Computed values

Be₃HgO₄ (space group I4̄2m, #121); GGA-PBE; K_0: 164 GPa
ordered Mg₀.₇₅Zn₀.₂₅O (space group P4/mmm, #123); GGA-PBE; calculated E_g^dir: 3.318 eV
NbRe3S6Se2 (space group P3m1); PBE+D3(BJ); crystal density: 7.790 g/cm^3; nearest-neighbor distance averaged over all atoms: 2.427 Å; a-axis length: 3.229 Å; c lattice constant: 23.64 Å; mean distance d_avg of the 6 nearest atoms from the Re site: 2.441 Å
luzonite AlGa3As4 (space group P-43m); r2SCAN meta-GGA; electron effective mass m*: 0.08 m₀
HfSi3C2Ge2 (space group P3m1); GGA-PBEsol; formation energy: 0.19 eV atom⁻¹
epsilon-FeSi-type NiSi, +1.2% uniaxial strain along [111]; GGA-PBEsol; a-axis length: 4.475 Å; crystal density: 6.433 g/cm^3; nearest-neighbor distance averaged over all atoms: 2.345 Å; minimum first-shell distance around Si: 2.339 Å; longest Si bond length in the first coordination shell: 2.432 Å; average transverse strain: -0.394 %; vs observed: unstrained NiSi (Pnma): density 5.927 g/cm³ (X-ray)
rutile SnO₂ (space group P4₂/mnm, #136); DFT-LDA; shear modulus (VRH average): 91.58 GPa; E_VRH: 239.4 GPa; second-order elastic constant C11: 246.8 GPa; second-order elastic constant C12: 180.1 GPa; second-order elastic constant C13: 154.8 GPa; second-order elastic constant C33: 428.4 GPa; vs observed: shear modulus 101.8 GPa (rutile), Young's modulus 233 GPa, C11 261.7 GPa (cassiterite (rutile structure), 298 K), C12 177.2 GPa (single crystal), C13 155.5 GPa (single crystal), C33 449 GPa (single crystal, ultrasonic pulse superposition)
HfGeTi₂O₈ (space group P422, #89), at 5 GPa; GGA-PBE; cell volume per atom: 9.9 Å^3/atom
TaNb₃VN₅ (space group Cm, #8), -3.6% biaxial strain in the (001) plane; r2SCAN meta-GGA; calculated band gap: 0.00 eV
CuSbSe2 (space group R-3m); GGA-PBEsol; a-axis length: 3.917 Å; c lattice constant: 18.57 Å; crystal density: 6.930 g/cm^3; nearest-neighbor distance averaged over all atoms: 2.682 Å
Cu3Au-type TiPt₃; r2SCAN+rVV10 (remark: doubtful); average DOS within approximately ±0.2 eV of the Fermi level: 0.346 states/eV per atom
NaLaSn₂O₆ (space group P4/mmm, #123); GGA-PBE; cell volume per atom: 13.6 Å^3/atom
LiMnSeTe (space group Cm, #8); GGA-PBEsol; average DOS within approximately ±0.4 eV of the Fermi level: 0.264 states/eV per atom; max. atomic spin moment m_s: 3.876 Bohr magnetons
Ge5Si3C2 (space group Cm); r2SCAN meta-GGA; a-axis length: 19.02 Å; cell length b: 3.614 Å; c lattice constant: 5.134 Å; crystal density: 4.601 g/cm^3; nearest-neighbor distance averaged over all atoms: 2.078 Å; angle β between the conventional lattice vectors a and c: 105.4 °
SbAlNP (space group P3m1, #156); LDA+SOC; average DOS within approximately ±0.2 eV of the Fermi level: 0.284 states/eV per atom
In₄Sn (space group C2/m, #12), +1.5% biaxial strain in the (001) plane, other dimensions held; GGA-PBE (remark: doubtful); strain energy E_s: 2.187 meV per atom